Computed values

Q: What does GGA-PBEsol give for monoclinic Hf1 N2 O1 Zr1 in #8 (+3% biaxial strain in the (010) plane)?
A: The average volume per atom is 12.3 Å3/atom.

Q: What does CHGNet 0.3.0 (machine-learned potential) give for orthorhombic Mo1 O9 W2 in #65?
A: The average volume per atom is 15.7 Å3/atom.

Task: estimate the PET-OMat-S (machine-learned potential) result for Nb5Mn5Si6 in P31m.
Answer: average volume per atom 14.5 Å3/atom

Q: What does PBE+U give for rhombohedral Cs2 F9 Fe3 Rb1 in #166?
A: The average volume per atom is 17.6 Å3/atom.

Task: estimate the GGA-PBEsol result for CaCl2-type CaBr2 in Pnnm (-1.2% biaxial strain in the (100) plane).
Answer: average volume per atom 31.6 Å3/atom
Measurements on unstrained CaBr2 (Pnnm) find a volume of 32.74 Å³/atom (diffraction).

Task: estimate the GGA-PBE result for Sn3GeO8 in Immm (+0.75% uniaxial strain along [010]).
Answer: average volume per atom 11.9 Å3/atom

Q: What does DFT-LDA give for YNbO4 in P-4m2 (at 15 GPa)?
A: The average volume per atom is 10.4 Å3/atom.
Experimentally, YNbO4 (C2/c) at ambient pressure has a volume of 12.22 Å³/atom (diffraction).

Task: estimate the r²SCAN+D3(BJ) result for Ga3AlN4 in P-43m (+1% biaxial strain in the (001) plane).
Answer: average volume per atom 11.4 Å3/atom

Task: estimate the r²SCAN result for HfSiO4 in P-421m.
Answer: average volume per atom 10.0 Å3/atom
As measured, HfSiO4 (I41/amd) has a volume of 10.73 Å³/atom (diffraction).

Task: estimate the EAM (force field) result for tetragonal Fe3 Ni2 in #123 (+0.75% biaxial strain in the (100) plane).
Answer: average volume per atom 11.6 Å3/atom

Q: What does MACE-MPA-0 (machine-learned potential) give for tetragonal Hf1 O6 Sn1 Sr2 in #87?
A: The average volume per atom is 13.8 Å3/atom.

Task: estimate the GGA-PBEsol result for monoclinic Mo3 Ta2 W2 in #12 (-0.8% biaxial strain in the (001) plane).
Answer: average volume per atom 15.9 Å3/atom

Task: estimate the LDA+U result for orthorhombic copper(II) fluoride (CuF2) in #61 (-0.5% uniaxial strain along [100]).
Answer: average volume per atom 10.0 Å3/atom
When unstrained CuF2 (P21/c) is measured, the volume is 11.57 Å³/atom (diffraction).

Task: estimate the MACE-MPA-0+D3(BJ) (machine-learned potential) result for cubic LaAlO3 in Pm-3m (+0.75% biaxial strain in the (001) plane).
Answer: average volume per atom 11.0 Å3/atom
In the lab, unstrained LaAlO3 (Pm-3m) shows a volume of 11.08 Å³/atom (diffraction).

Q: What does PET-OMAD-S (machine-learned potential) give for monoclinic Br3 Cs1 I3 Rb1 Sn1 in #5?
A: The average volume per atom is 38.6 Å3/atom.

Q: What does SevenNet-0 (machine-learned potential) give for rhombohedral Al2 In1 O6 Sc1 in #146 (+2% biaxial strain in the (10-10) plane)?
A: The average volume per atom is 10.6 Å3/atom.

Q: What does SevenNet-l3i5+D3(BJ) (machine-learned potential) give for monoclinic Al1 Ga1 In4 S3 Se3 in #8 (+2% biaxial strain in the (001) plane)?
A: The average volume per atom is 23.0 Å3/atom.

Task: estimate the GGA-PBE result for orthorhombic Si8 Ti3 W1 in #38 (+2% uniaxial strain along [100]).
Answer: average volume per atom 14.4 Å3/atom

Task: estimate the PET-OMat-S+D3(BJ) (machine-learned potential) result for ZnGeCSe in I212121 (at 5 GPa).
Answer: average volume per atom 16.0 Å3/atom

Q: What does GGA-PBEsol give for tetragonal O9 Pb3 Ti2 Zr1 in #99 (+1.5% biaxial strain in the (001) plane)?
A: The average volume per atom is 13.2 Å3/atom.

Task: estimate the r²SCAN+rVV10 result for tetragonal Bi1 La1 O1 Se2 in #129.
Answer: average volume per atom 24.9 Å3/atom

Q: What does CHGNet 0.3.0 (machine-learned potential) give for rutile germanium dioxide (+1% biaxial strain in the (001) plane)?
A: The average volume per atom is 9.9 Å3/atom.
As measured, unstrained GeO2 (P42/mnm) has a volume of 9.26 Å³/atom (diffraction).

Q: What does GGA-PBE give for honeycomb sodium iridate (-3% biaxial strain in the (001) plane)?
A: The average volume per atom is 11.3 Å3/atom.

Q: What does GFN1-xTB (tight binding) give for orthorhombic Al2 As3 Ga1 in #44?
A: The average volume per atom is 22.4 Å3/atom.

Task: estimate the WC result for FeCoB2 in P21/m.
Answer: average volume per atom 7.7 Å3/atom

Q: What does WC give for cubic Co1 Ni2 Sn1 in #216 (remark: not the ground state)?
A: The average volume per atom is 12.5 Å3/atom.

Q: What does PW91 give for monoclinic Ir1 Ru2 Si4 Ti1 in #6?
A: The average volume per atom is 14.0 Å3/atom.

Q: What does r²SCAN+rVV10 give for tetragonal Au1 Ga1 Sb1 in #129?
A: The average volume per atom is 23.2 Å3/atom.

Task: estimate the DFT-LDA result for cubic ordered BaZr0.5Ti0.5O3 in #225 (at 5 GPa).
Answer: average volume per atom 12.9 Å3/atom

Task: estimate the PET-OMAD-S (machine-learned potential) result for Ru3Sb4 in C2/m.
Answer: average volume per atom 19.5 Å3/atom

Q: What does GGA-PBEsol give for monoclinic Pt5 Si6 in #15 (at 6 GPa)?
A: The average volume per atom is 15.3 Å3/atom.

Q: What does PET-MAD-S 1.6 (machine-learned potential) give for orthorhombic ordered In0.75Ga0.25P in #38 (+1.5% biaxial strain in the (001) plane)?
A: The average volume per atom is 24.6 Å3/atom.